Computed values

According to r2SCAN, kesterite Cu2ZnGeS4 in I-4 has a largest longitudinal component of the piezoelectric stress tensor in any direction of 0.12 C/m2, a maximum longitudinal piezoelectric strain constant of 1.2 pC/N, a maximum piezoelectric strain constant in shear of 2.5 pC/N, a magnitude of dh of 0.0 pC/N, a largest longitudinal piezoelectric voltage constant of 13.4 mV m/N and a highest electromechanical coupling constant K² (thickness mode) of 0.1 %. At the r2SCAN level, BeIn2S4 in #121 (T = 600 K) shows a lattice component of thermal conductivity (κl) of 5.0 W m⁻¹ K⁻¹, a phonon thermal conductivity of the isotopically pure crystal of 5.0 W m⁻¹ K⁻¹, a lattice thermal conductivity at a grain size of 100 nm of 2.5 W m⁻¹ K⁻¹, a lattice thermal diffusivity of 2.9 mm²/s, a volumetric heat capacity at constant volume of 1.74 MJ/(m³ K) and a specific-heat-weighted anharmonic phonon linewidth in percent of frequency of 3.3. According to r2SCAN and r2SCAN+rVV10, Ga5As3Se3 in Pmm2 has a static dielectric constant κ of 11.8. According to HSE06 + SOC, β-diplatinum silicide has a σaa/τ at zero doping and T = 300 K of 240 ×10¹⁸ per Ω m s, a σaa/τ at zero doping and T = 600 K of 240 ×10¹⁸ per Ω m s, a σaa/τ at zero doping and T = 900 K of 250 ×10¹⁸ per Ω m s, an intrinsic c-axis conductivity per unit relaxation time (σc/τ) at T = 300 K of 390 ×10¹⁸ per Ω m s, an intrinsic c-axis conductivity per unit relaxation time (σc/τ) at T = 600 K of 380 ×10¹⁸ per Ω m s and an intrinsic c-axis conductivity per unit relaxation time (σc/τ) at T = 900 K of 380 ×10¹⁸ per Ω m s. When CaGe2O5 (phase not stated) is measured, the static permittivity is 10.9 (ceramic, at 10 GHz). At the r2SCAN level, CaGe2O5 in P-1 shows a static dielectric constant κ of 11.3. Experimentally, Sb2S3 (Pnma) has a thermal conductivity of 1.3 W/(m K) (300 K). At the r2SCAN+rVV10 level, Sb2S3 in C2/m (at 300 K) shows a κL,b of 3.2 W m⁻¹ K⁻¹. At the r2SCAN + SOC level, holes in the valence band of SrSbF5 in #57 shows a Seebeck coefficient at 900 K and a carrier concentration of 1e+18 cm⁻³ of 796 uV/K, a Seebeck coefficient at 900 K and a carrier concentration of 1e+19 cm⁻³ of 598 uV/K, a Seebeck coefficient at 900 K and a carrier concentration of 1e+20 cm⁻³ of 400 uV/K and a Seebeck coefficient at 900 K and a carrier concentration of 1e+21 cm⁻³ of 210 uV/K. At the r2SCAN level, Rh3Bi2S2 in C2/m shows a Fermi-level density of states g(EF) in the presence of SOC of 0.38 per eV per atom. According to r2SCAN, LaCuS2 in #14 has a La-projected mean phonon frequency of 113 cm⁻¹, a Cu-projected mean phonon frequency of 105 cm⁻¹ and a S-projected mean phonon frequency of 230 cm⁻¹. At the r2SCAN+rVV10 level, Cu(AsF6)2 (copper(II) hexafluoroarsenate) in #2 shows a mass-specific isochoric heat capacity at 298 K of 0.654 J g⁻¹ K⁻¹. At the r2SCAN+rVV10 level, RhTe6I3 in #167 (T = 300 K) shows a lattice component of thermal conductivity (κl) of 0.92 W m⁻¹ K⁻¹, a phonon thermal conductivity of the isotopically pure crystal of 0.92 W m⁻¹ K⁻¹, a lattice thermal conductivity at a grain size of 100 nm of 0.75 W m⁻¹ K⁻¹, a lattice thermal diffusivity of 0.78 mm²/s, a volumetric heat capacity at constant volume of 1.17 MJ/(m³ K) and a specific-heat-weighted anharmonic phonon linewidth in percent of frequency of 2.0. According to r2SCAN + SOC, MgCd4Se5 in I-4 has a ni(900 K) of 5.4e+15 cm⁻³. At the r2SCAN+U level, mullite-type NdMn2O5 shows a highest phonon frequency ω_max of 704 cm⁻¹, a highest zone-centre LO frequency of 691 cm⁻¹, an average phonon frequency ⟨ω⟩ of 380 cm⁻¹, a ΘD from the first moment of the phonon DOS of 730 K, a widest gap in the phonon density of states of 0 cm⁻¹ and a zero-point energy (ZPE) of 70.7 meV per atom. According to r2SCAN, Li2O2 (dilithium peroxide) in #62 has a Li-projected mean phonon frequency of 406 cm⁻¹ and an O-projected mean phonon frequency of 393 cm⁻¹. At the r2SCAN+rVV10 level, InTe in R3m shows a square root of the c-axis mean-square displacement (MSD) of In at 298 K of 0.146 angstrom, a root-mean-square displacement of indium perpendicular to the c axis at 298 K of 0.132 angstrom, a square root of the c-axis mean-square displacement (MSD) of Te at 298 K of 0.142 angstrom and a root-mean-square displacement of tellurium perpendicular to the c axis at 298 K of 0.124 angstrom. According to r2SCAN+rVV10, C16H10ClN3O2Zn in #11 has a Zn-projected mean phonon frequency of 164 cm⁻¹, a C-projected mean phonon frequency of 882 cm⁻¹, an O-projected mean phonon frequency of 473 cm⁻¹, a N-projected mean phonon frequency of 730 cm⁻¹, a H-projected mean phonon frequency of 1672 cm⁻¹ and a Cl-projected mean phonon frequency of 150 cm⁻¹.